chalcopyrite silver gallium sulfide by GW (G0W0@r2SCAN) → calculated minimum direct energy gap 2.36 eV, VBM quasiparticle weight Z 0.76, Z_CBM 0.80, calculated band gap with SOC 2.35 eV, calculated E_g^dir (with SOC) 2.35 eV; vs observed: band gap 2.73 eV, band gap 2.73 eV (direct)
Cs2LaAcO4 in No. 10 by hybrid DFT (HSE06) → calculated minimum direct energy gap 3.68 eV, calculated band gap with SOC 3.40 eV, calculated E_g^dir (with SOC) 3.40 eV